DFT results

GaO (gallium monoxide) (Immm)
functional: GFN1-xTB (tight binding)
remark: doubtful: it relaxed to a cell whose proportions differ from the given one's by over 8%
volume per atom: 14.6 Å³/atom

BaZnO2 (Cmcm), at 10 GPa
functional: PBEsol+D3
volume per atom: 13.9 Å³/atom
experiment: BaZnO2 (P3121) at ambient pressure: volume 16.84 Å³/atom (diffraction)

B₇P₂As₃Sb₂ (R3m), ε_biax = +3.6% in the (11-20) plane
functional: GFN1-xTB (tight binding)
volume per atom: 14.5 Å³/atom

Hf₂Cr₃Pt (R-3m)
functional: DFT-r2SCAN
volume per atom: 15.2 Å³/atom

Zr2InC (R3m)
functional: BEEF-vdW
volume per atom: 18.6 Å³/atom

In2GaAlP4 (P3m1), at 8 GPa
functional: r2SCAN+rVV10
volume per atom: 20.9 Å³/atom

AlB₂N₃ (P3m1), ε_biax = -1% in the (11-20) plane
functional: DFT-PBEsol
volume per atom: 7.3 Å³/atom

CsIrSe2 (R3m)
functional: TM
volume per atom: 25.1 Å³/atom

PdCoO₂ delafossite
functional: vdW-DF2
volume per atom: 11.4 Å³/atom

MgCd3Te4 (Pmm2)
functional: DFT (LDA)
volume per atom: 33.4 Å³/atom

Cu₆SnWSe₄S₄ (Imm2)
functional: PET-OMat-S (machine-learned potential)
volume per atom: 21.5 Å³/atom

CaLaPd6Au4 (Immm)
functional: DFT-r2SCAN
volume per atom: 19.2 Å³/atom